DFT results

## indium gallium aluminum phosphide In4GaAl2P7 [No. 160]
PBE results
enthalpy of formation: -0.34 eV per atom

## stannite Cu2FeSnS4
WC results
calculated energy gap: 0.00 eV
experiment: optical gap 1.33 eV (powder, solvothermal spheres 0.4-0.6 um, approximate value)

## GeSiC2 [No. 160]
SevenNet-l3i5 (machine-learned potential) results
volume: 11.3 Å³/atom

## SrPd5 intermetallic [No. 191]
PBEsol results
volume: 18.1 Å³/atom
experiment: volume 18.37 Å³/atom (diffraction)

## B2NP [No. 160]
PBE results
volume: 8.9 Å³/atom

## yttrium cobalt osmium oxide Y2CoOsO7 [No. 74]
r2SCAN results
net magnetization: 0.38 μB/atom

## CuAuAg6In4 [Cm]
PET-OMat-S (machine-learned potential) results
isotropic shear modulus μ (Hill approximation): 17.06 GPa
E_VRH: 47.47 GPa
isotropic Poisson ratio (VRH): 0.392
polycrystalline longitudinal sound velocity: 3.104 km s⁻¹
transverse sound velocity v_t of the polycrystalline aggregate: 1.310 km s⁻¹
Debye temperature derived from elastic moduli: 165.2 K

## cubic ZrO2 [No. 225]
r2SCAN results
enthalpy of formation: -3.75 eV per atom
experiment: ZrO2 (phase not stated): formation enthalpy -1100.8 kJ/mol (298 K)

## Zn2NCl [No. 156]
PBE+D3(BJ) results
lowest ω_opt(Γ) (< 0 if imaginary): 71.95 cm-1

## GeSi3 [Pmn21], +1.5% biaxial strain in the (001) plane
PBE results
remark: doubtful: the gap is so narrow that the bands may be inverted
CBM effective mass: 0.27 m₀

## cubic SrTiO3, +1.2% uniaxial strain parallel to [110]
r2SCAN results
harmonic average of the effective mass of holes over crystal directions: 1.150 m₀

## AgCuS [Cmcm], -3.6% biaxial strain in the (010) plane
LDA results
remark: doubtful: it relaxed to a cell whose proportions differ from the given one's by over 8%; without LO-TO splitting
highest optical phonon frequency at Γ: 326 cm-1

## strontium hafnium titanium oxide Sr2HfTiO6 [No. 127]
PBEsol results
highest Gamma-point phonon wavenumber of the calculated cell: 836.2 cm-1
total-energy difference E − E(ordered I4/m): -0.231 meV/atom

## hafnium titanium silicide HfTi3Si4 [No. 31], under biaxial strain of -1.5% in the (001) plane, other dimensions fixed
LDA results
elastic strain energy: 8.880 meV/atom
half-trace of the in-plane stress tensor (compression negative): -6.442 GPa

## Si2CO6 [C2], -1.2% uniaxial strain along [010]
LDA results
remark: doubtful
harmonic average of the effective mass of holes over crystal directions: 2.857 m₀

## Bi3Fe2CoO9 [C2/m]
PBE+U results
enthalpy of formation: -1.58 eV per atom

## Cd2I3Cl [No. 166], -0.8% equibiaxial strain in (0001)
vdW-DF-cx results
elastic strain energy: 0.733 meV/atom
half-trace of the in-plane stress tensor (compression negative): -0.456 GPa

## Hg2GeSe4 [No. 82], under biaxial strain of +1.5% in the (100) plane, other dimensions fixed
r2SCAN results
mean nearest-neighbor separation: 2.480 angstrom
shortest Ge–neighbor distance in the first coordination shell: 2.387 angstrom
distance from germanium to the furthest atom in its first coordination sphere: 2.389 angstrom

## NiFe intermetallic [No. 99], starting from the P4mm structure
PET-OMat-S (machine-learned potential) results
enthalpy of formation: -0.03 eV per atom

## indium gallium selenide InGa3Se4 [No. 156]
optB88-vdW results
calculated energy gap: 0.58 eV

## Tb2Ni2In intermetallic [No. 127]
PBE results
lattice constant a: 7.396 angstrom
unit cell dimension c: 3.686 angstrom

## Pb2TiSnO6 [P4mm], -3.6% uniaxial strain along [001]
PBE results
calculated energy gap: 2.54 eV

## high quartz (SiO2), +3% equibiaxial strain in (0001)
PBE results
out-of-plane strain normal to (0001): -3.677 %

## aluminum bismuth iron oxide AlBiFe2O6 [No. 146], uniaxial [0001] strain of +3%, laterally clamped
PBEsol results
mean nearest-neighbor separation: 1.972 angstrom
shortest O–neighbor distance in the first coordination shell: 1.919 angstrom
distance from oxygen to the furthest atom in its first coordination sphere: 2.139 angstrom